Calculated properties

Hg2AsBr [#156] by PBEsol → crystallographic density Dx 8.464 g/cm³, average nearest-neighbor distance ⟨dNN⟩ 2.743 angstrom, cell parameter a 4.126 angstrom, unit cell dimension c 7.399 angstrom, mean distance between the Br site and its first-shell neighbors 2.720 angstrom
Nb2ZrCN2 [#139] by PBEsol → crystallographic density Dx 7.860 g/cm³, average nearest-neighbor distance ⟨dNN⟩ 2.198 angstrom, cell parameter a 3.170 angstrom, unit cell dimension c 13.33 angstrom, avg. NN distance at the Nb site (6 neighbors) 2.229 angstrom
Tl3AsSe3 [#160] by r2SCAN → crystallographic density Dx 7.290 g/cm³, average nearest-neighbor distance ⟨dNN⟩ 2.733 angstrom, cell parameter a 10.07 angstrom, unit cell dimension c 7.192 angstrom, mean distance between the Se site and its first-shell neighbors 2.402 angstrom [observed: density = 7.7 g/cm³, a = 9.8, c = 7.08 Å]
HfTiTa2N4 [P2/m] by PBEsol → crystallographic density Dx 12.82 g/cm³, average nearest-neighbor distance ⟨dNN⟩ 2.171 angstrom, cell parameter a 5.338 angstrom, lattice parameter b 3.084 angstrom, unit cell dimension c 5.374 angstrom, ∠(a, c) of the conventional cell 109.4 degrees
GaIn2N3 [P3m1] by PBEsol → crystallographic density Dx 6.695 g/cm³, average nearest-neighbor distance ⟨dNN⟩ 2.055 angstrom, cell parameter a 3.417 angstrom, unit cell dimension c 16.75 angstrom, avg. NN distance at the In site (4 neighbors) 2.130 angstrom
Cu2PtNi [#160] by PBEsol → crystallographic density Dx 12.87 g/cm³, average nearest-neighbor distance ⟨dNN⟩ 2.512 angstrom, cell parameter a 2.619 angstrom, unit cell dimension c 24.81 angstrom, avg. NN distance at the Cu site (12 neighbors) 2.575 angstrom
Sn2SiGeO8 [I-4] by PBEsol → crystallographic density Dx 6.395 g/cm³, average nearest-neighbor distance ⟨dNN⟩ 1.787 angstrom, cell parameter a 4.757 angstrom, unit cell dimension c 10.70 angstrom, avg. NN distance at the Sn site (8 neighbors) 2.199 angstrom
diamond-cubic Ge [#227] by PBEsol (remark: doubtful) → crystallographic density Dx 5.286 g/cm³ [observed: density = 5.36 g/cm³ (diamond cubic)]
Fe3Si [#225] by PBEsol → crystallographic density Dx 7.681 g/cm³, average nearest-neighbor distance ⟨dNN⟩ 2.395 angstrom, cell parameter a 5.531 angstrom, avg. NN distance at the Si site (8 neighbors) 2.395 angstrom [observed: density = 7.24 g/cm³ (X-ray), a = 5.65 Å (cubic AlFe3-type, powder, 300 K, X-ray diffraction)]
Ta2InC [#194] by PBE → crystallographic density Dx 12.85 g/cm³, average nearest-neighbor distance ⟨dNN⟩ 2.402 angstrom, cell parameter a 3.172 angstrom, unit cell dimension c 14.50 angstrom, avg. NN distance at the Ta site (3 neighbors) 2.189 angstrom
MgCuSn2H6 [#38] by PBE → crystallographic density Dx 3.873 g/cm³, average nearest-neighbor distance ⟨dNN⟩ 1.613 angstrom, cell parameter a 6.024 angstrom, lattice parameter b 3.343 angstrom, unit cell dimension c 14.11 angstrom, avg. NN distance at the Cu site (4 neighbors) 1.747 angstrom
SbFeO3 [#160] by r2SCAN → crystallographic density Dx 5.745 g/cm³, average nearest-neighbor distance ⟨dNN⟩ 1.940 angstrom, cell parameter a 5.633 angstrom, unit cell dimension c 7.121 angstrom, avg. NN distance at the Sb site (3 neighbors) 2.026 angstrom
Sn2Sc2SeTe4 [#8] by PBEsol → crystallographic density Dx 5.743 g/cm³, average nearest-neighbor distance ⟨dNN⟩ 2.847 angstrom, cell parameter a 13.04 angstrom, lattice parameter b 5.958 angstrom, unit cell dimension c 9.378 angstrom, ∠(a, c) of the conventional cell 133.3 degrees
Li2SO4 [#70] by PBEsol → crystallographic density Dx 2.609 g/cm³, average nearest-neighbor distance ⟨dNN⟩ 1.631 angstrom, cell parameter a 5.585 angstrom, lattice parameter b 9.231 angstrom, unit cell dimension c 10.86 angstrom, avg. NN distance at the Li site (6 neighbors) 2.190 angstrom [observed: Li2SO4 (P21/c): density = 2.22 g/cm³ (298 K)]
WSnS4 [#156] by rVV10 → crystallographic density Dx 5.613 g/cm³, average nearest-neighbor distance ⟨dNN⟩ 2.527 angstrom, cell parameter a 3.527 angstrom, unit cell dimension c 11.83 angstrom, avg. NN distance at the S site (3 neighbors) 2.527 angstrom
Sr2PH [P4/mmm] by PBE → crystallographic density Dx 3.415 g/cm³, average nearest-neighbor distance ⟨dNN⟩ 2.684 angstrom, cell parameter a 5.017 angstrom, unit cell dimension c 4.003 angstrom, avg. NN distance at the P site (8 neighbors) 3.209 angstrom
Cs2LiSbI6 [#225], -0.75% biaxial strain in the (001) plane by PBEsol → crystallographic density Dx 4.734 g/cm³, average nearest-neighbor distance ⟨dNN⟩ 3.150 angstrom, shortest bond length from Li to its first coordination sphere 2.876 angstrom, longest Li bond length in the first coordination shell 2.939 angstrom, out-of-plane strain ε⊥ for the (001) orientation 0.519 %
CoAuC2 [Amm2] by PBE → crystallographic density Dx 8.473 g/cm³, average nearest-neighbor distance ⟨dNN⟩ 1.713 angstrom, cell parameter a 2.540 angstrom, lattice parameter b 6.234 angstrom, unit cell dimension c 6.929 angstrom, mean distance between the Au site and its first-shell neighbors 2.153 angstrom
Ta4PtAl11 [#21] by LDA → crystallographic density Dx 8.245 g/cm³, average nearest-neighbor distance ⟨dNN⟩ 2.660 angstrom, cell parameter a 5.351 angstrom, lattice parameter b 8.519 angstrom, unit cell dimension c 10.74 angstrom, avg. NN distance at the Pt site (12 neighbors) 2.787 angstrom
InB3N4 [Imm2] by rVV10 → crystallographic density Dx 3.739 g/cm³, average nearest-neighbor distance ⟨dNN⟩ 1.526 angstrom, cell parameter a 2.694 angstrom, lattice parameter b 12.89 angstrom, unit cell dimension c 5.199 angstrom, avg. NN distance at the In site (3 neighbors) 1.910 angstrom
Li6LaYSb4 [#10] by PBE → crystallographic density Dx 4.700 g/cm³, average nearest-neighbor distance ⟨dNN⟩ 2.836 angstrom, cell parameter a 7.315 angstrom, lattice parameter b 4.600 angstrom, unit cell dimension c 7.944 angstrom, ∠(a, c) of the conventional cell 90.13 degrees
L12 Pt3Ge by r2SCAN → crystallographic density Dx 17.91 g/cm³, average nearest-neighbor distance ⟨dNN⟩ 2.783 angstrom, cell parameter a 3.936 angstrom, avg. NN distance at the Ge site (12 neighbors) 2.783 angstrom
Ru7Co [Pmmm] by PBE → crystallographic density Dx 11.81 g/cm³, average nearest-neighbor distance ⟨dNN⟩ 2.617 angstrom, cell parameter a 2.684 angstrom, lattice parameter b 3.766 angstrom, unit cell dimension c 10.66 angstrom, avg. NN distance at the Ru site (12 neighbors) 2.675 angstrom
InGaBi2 [#115] by PBEsol → crystallographic density Dx 7.200 g/cm³, average nearest-neighbor distance ⟨dNN⟩ 2.796 angstrom, cell parameter a 4.607 angstrom, unit cell dimension c 6.546 angstrom, avg. NN distance at the Bi site (4 neighbors) 2.827 angstrom
NiCo2O4 [#227] by r2SCAN → crystallographic density Dx 6.198 g/cm³, average nearest-neighbor distance ⟨dNN⟩ 1.909 angstrom, cell parameter a 8.019 angstrom, avg. NN distance at the O site (4 neighbors) 1.910 angstrom [observed: density = 6.015 g/cm³ (spinel, X-ray density), a = 8.1 Å (spinel, powder, X-ray diffraction)]
CdZnW4O10 [#38] by r2SCAN → crystallographic density Dx 8.025 g/cm³, average nearest-neighbor distance ⟨dNN⟩ 1.932 angstrom, cell parameter a 10.74 angstrom, lattice parameter b 3.474 angstrom, unit cell dimension c 11.90 angstrom, avg. NN distance at the W site (6 neighbors) 2.124 angstrom
InY4AlN6 [#156] by PBEsol → crystallographic density Dx 4.992 g/cm³, average nearest-neighbor distance ⟨dNN⟩ 2.142 angstrom, cell parameter a 3.667 angstrom, unit cell dimension c 16.61 angstrom, avg. NN distance at the Y site (4 neighbors) 2.227 angstrom
Ga7PSb6 [R3m] by r2SCAN → crystallographic density Dx 5.374 g/cm³, average nearest-neighbor distance ⟨dNN⟩ 2.588 angstrom, cell parameter a 4.274 angstrom, unit cell dimension c 73.23 angstrom, avg. NN distance at the P site (4 neighbors) 2.506 angstrom
W3Ti [#65] by PBEsol → crystallographic density Dx 15.87 g/cm³, average nearest-neighbor distance ⟨dNN⟩ 2.720 angstrom, cell parameter a 3.153 angstrom, lattice parameter b 4.479 angstrom, unit cell dimension c 8.884 angstrom, avg. NN distance at the Ti site (8 neighbors) 2.735 angstrom
TaNbP2 [#6] by r2SCAN → crystallographic density Dx 7.775 g/cm³, average nearest-neighbor distance ⟨dNN⟩ 2.430 angstrom, cell parameter a 6.194 angstrom, lattice parameter b 3.240 angstrom, unit cell dimension c 10.72 angstrom, ∠(a, c) of the conventional cell 90.01 degrees
Ru4Ge3Sn [#146] by PBE → crystallographic density Dx 10.00 g/cm³, average nearest-neighbor distance ⟨dNN⟩ 2.515 angstrom, cell parameter a 6.959 angstrom, unit cell dimension c 8.797 angstrom, avg. NN distance at the Sn site (4 neighbors) 2.619 angstrom
Mg4SnSiO8 [#82] by PBEsol → crystallographic density Dx 3.530 g/cm³, average nearest-neighbor distance ⟨dNN⟩ 1.840 angstrom, cell parameter a 7.179 angstrom, unit cell dimension c 6.790 angstrom, avg. NN distance at the Mg site (4 neighbors) 1.975 angstrom